First-principles data

Calculations on valence-band holes in BaCa₂In₆O₁₂ (P6̄) with r2SCAN+SOC (remark: The holes are so heavy that they may hop rather than move in bands, which the calculation assumes) yield a highest power factor over relaxation time (300 K) of 15 ×10¹⁰ W/(m K² s) and a highest power factor over relaxation time (600 K) of 18 ×10¹⁰ W/(m K² s).

Calculations on BaSrTi2O6 (Fm-3m) (on the r2SCAN structure) with G0W0 from r2SCAN yield a theoretical band gap of 3.31 eV. Experiment gives Ba0.5Sr0.5TiO3 (alloy, Pm-3m) an optical gap of 3.05 eV (film, spin-coated at 5500 rpm on Si(100), annealed 850 C, reflectance Tauc plot).

Calculations on K₂EuF₆ (Immm) with r2SCAN shifted to the HSE06 gap yield a direct absorption at 589 nm of 13 per μm.

Calculations on La2PtSi3 (P6/mmm) with r²SCAN yield a field gradient Vzz (Pt) of 30.6 ×10²¹ V/m², a field gradient's asymmetry (Pt) of 0.00 and a field gradient's asymmetry (Si) of 0.08.

Calculations on Sc₂AuSi₂ (C2/m) with r²SCAN yield a field gradient Vzz (Au) of 14.5 ×10²¹ V/m², a field gradient's asymmetry (Au) of 0.51, a quadrupole coupling size (Au) of 192 MHz and a highest NQR line (Au) of 100 MHz.

With HSE06, we obtain for SnV₂O₆ (P3̄1m) a theoretical band gap of 1.93 eV.

With r2SCAN+rVV10 shifted to the HSE06 gap, we obtain for GaGeBr (Cmcm) a direct absorption at 589 nm of 9.3 per μm.

With r²SCAN, we obtain for Ca₂MnIr₄Ga₃ (P4̄m2) a quadrupole coupling size (Mn) of 3.02 MHz and a highest NQR line (Mn) of 0.905 MHz.

Calculations on YCoSi (Pnma) with r2SCAN+SOC yield an orbital moments (spins along a, Si) of 0.000 μB, an orbital moments (spins along c, Co) of 0.056 μB and an orbital moments (spins along c, Si) of 0.002 μB.

Calculations on the 197Au Mössbauer spectrum of Ca₇Au₃ (P6₃mc) with r²SCAN yield a quadrupole splitting (Au) of 1.41 mm/s, a field gradient Vzz (Au) of 12.6 ×10²¹ V/m² and a field gradient's asymmetry (Au) of 0.55.

With r²SCAN, we obtain for GaAl₂P₃ (Cc) a rms displacement at 298 K (P, a) of 0.078 Å, a rms displacement at 298 K (P, b) of 0.078 Å and a rms displacement at 298 K (P, c) of 0.078 Å.

With r2SCAN+SOC, we obtain for CrNb3S6 (P6322) an orbital moments (spins along c, Cr) of -0.012 μB and an orbital moments (spins along a, Cr) of -0.007 μB.

With r2SCAN+rVV10, we obtain for TbPaSe₄ (C2/m) (remark: 4f levels left out) a formation energy with spin-orbit coupling of -1.775 eV/atom.

Calculations on valence-band holes in WSe₂ (P6₃mc) with HSE06+SOC yield a highest power factor over relaxation time (300 K) of 11 ×10¹⁰ W/(m K² s), a highest power factor over relaxation time (600 K) of 25 ×10¹⁰ W/(m K² s) and a highest power factor over relaxation time (900 K) of 38 ×10¹⁰ W/(m K² s).

With r2SCAN+rVV10, we obtain for RbK₂Au₃Sb₂ (R3̄m) a field gradient Vzz (Au) of -40.1 ×10²¹ V/m², a field gradient's asymmetry (Au) of 0.21, a quadrupole coupling size (Au) of 530 MHz and a highest NQR line (Au) of 267 MHz.

With r2SCAN with HSE06 band edges, we obtain for the point defect Ba_La in Ba₂LaTaO₆ (P2₁/c) (at the defect's most favorable μ limit) (remark: further charges may be stable) a formation energy with Fermi level at valence band top (charge 0) of 1.21 eV and a formation energy with Fermi level at valence band top (charge -1) of 2.29 eV.

With r2SCAN+rVV10, we obtain for R3m Sb2TeSe2(0001) on Pnma BaCu2S2(101) a work of separation of 0.44 J/m², a shortest distance across of 2.57 Å and an interface dipole of -0.34 eV.

With r²SCAN, we obtain for the 197Au Mössbauer spectrum of Ba₅MgAu₂ (I4/mcm) a quadrupole splitting (Au) of 0.71 mm/s, a field gradient Vzz (Au) of 6.63 ×10²¹ V/m² and a field gradient's asymmetry (Au) of 0.17.

Calculations on K2FeF6 (C2/m) with r2SCAN+SOC yield an orbital moments (spins along [0.68 0 1], Fe) of -0.007 μB and an orbital moments (spins along [−0.29 1 0.94], Fe) of 0.011 μB.

With r2SCAN with HSE06 band edges, we obtain for Hf on In's site in ZnInGaO4 (R3m) (in the growth that favours it most) (remark: further charges may be stable) a formation energy with Fermi level in mid gap of -0.80 eV.

With r2SCAN+rVV10, we obtain for Sm₃Au₃Bi₄ (I4̄3d) (300 K) a four phonon percent of heat carrying phonons scattering of 5.

Calculations on Na2BiF6 (P42/mnm) with r²SCAN yield an energy above hull of 60 meV/atom, a cohesive energy of 3.66 eV/atom, a density of 4.40 g/cm³ and a formation energy with spin-orbit coupling of -2.519 eV/atom.

Calculations on the 197Au Mössbauer spectrum of AgAu₂SnTe₄ (I4̄2m) with r2SCAN+rVV10 yield a quadrupole splitting (Au) of -0.11 mm/s, a field gradient Vzz (Au) of -0.99 ×10²¹ V/m² and a field gradient's asymmetry (Au) of 0.00.

With r2SCAN with HSE06 band edges, we obtain for the point defect Hf_Sr in alpha-NaFeO2-type SrHfN₂ (at the defect's most favorable μ limit) (remark: further charges may be stable) a formation energy with Fermi level at valence band top (charge +1) of -1.09 eV and a formation energy with Fermi level at valence band top (charge 0) of 0.10 eV.

Calculations on CsLiPuO₃ (P2₁/m) with r2SCAN shifted to the HSE06 gap yield an onset of direct absorption at 10 per μm of 3.39 eV.

With r²SCAN, we obtain for the 197Au Mössbauer spectrum of Y₃Mg₃RhAu₂ (P6̄2m) a quadrupole splitting (Au) of 0.76 mm/s, a field gradient Vzz (Au) of 7.18 ×10²¹ V/m² and a field gradient's asymmetry (Au) of 0.00.

Calculations on PdPtAl (P63/mmc) with r²SCAN yield a field gradient Vzz (Pt) of -20.4 ×10²¹ V/m² and a field gradient's asymmetry (Pt) of 0.00.

Calculations on the Sr_La–Hᵢ complex in rhombohedral LaAlO₃ (R3̄c) with r²SCAN yield a metastable transition level above valence band (-1/-2) of 2.62 eV.

Calculations on valence-band holes in Nb₅Ga₁₃ (Cmmm) with r2SCAN+SOC (remark: The undoped crystal's own electrons and holes change the coefficient by 10 μV/K or more up to 10²¹ per cm³ at 300 K, up to 10²¹ at 600 K and up to 10²¹ at 900 K, and the second set's often at heavier doping and lower temperature too. Those values hang on the overlap, and on giving electrons and holes the same relaxation time. HSE06 gives these bands no gap) yield a highest power factor over relaxation time (900 K) of 17 ×10¹⁰ W/(m K² s).

Calculations on ordered ZnSiAs₁.₅P₀.₅ (C2) with r²SCAN yield a rms displacement at 298 K (As, a) of 0.082 Å, a rms displacement at 298 K (As, b) of 0.080 Å, a rms displacement at 298 K (As, c) of 0.080 Å, a rms displacement at 298 K (P, a) of 0.077 Å, a rms displacement at 298 K (P, b) of 0.080 Å and a rms displacement at 298 K (P, c) of 0.081 Å.

Calculations on delafossite CuFeO2 (R-3m) with HSEsol yield a spin moment of Fe of 4.03 μB. Experiment gives it an ordered moment of 4.4 μB (for Fe, by neutron diffraction).

Calculations on LuCuS₂ (P3m1) with GW (G0W0 from r2SCAN) yield a theoretical least direct gap of 3.10 eV, a theoretical band gap with spin-orbit coupling of 2.58 eV and a theoretical least direct gap with spin-orbit coupling of 3.09 eV.